Simulation summary

BrCuSe3 in #53 | optB86b-vdW | isotropic shear modulus: 13.0 GPa | isotropic Young's modulus: 32.8 GPa | isotropic Poisson's ratio: 0.265 | elastic constant C11: 74.1 GPa | elastic constant C12: 12.1 GPa | elastic constant C13: 23.1 GPa
antimony telluroiodide in #12 | r²SCAN | lattice constant a: 14.344 Å | lattice constant c: 9.621 Å | cell angle β: 129.97 degrees [lab value: a = 13.698, b = 4.229, c = 9.191 Å (monoclinic, single crystal, single-crystal XRD, on the paper's own axes)]
scheelite strontium tungstate in #88, on the r2SCAN structure | r2SCAN with independent particles and HSE06's gap, at 589 nm | refractive index: 1.94 | birefringence: 0.0322 [lab value: refractive index = 1.8618 (at 589 nm, in the basal plane)]
monoclinic Al13Fe4 | vdW-DF-cx | formation energy: -0.33 eV/atom
FeB-type zirconium monosilicide | r2SCAN+D4 | volume: 17.6 Å³/atom [lab value: volume = 17.41 Å³/atom (diffraction)]
CdI2-type titanium dichloride in #164 | vdW-DF-cx | spin moment of Ti: 0.00 μB
calcium iodide in #164 | r²SCAN | formation energy: -1.86 eV/atom [lab value: formation enthalpy = -127.8 kcal/mol]
rutile iron(II) fluoride | AM05 | volume: 11.6 Å³/atom [lab value: volume = 12.16 Å³/atom (diffraction)]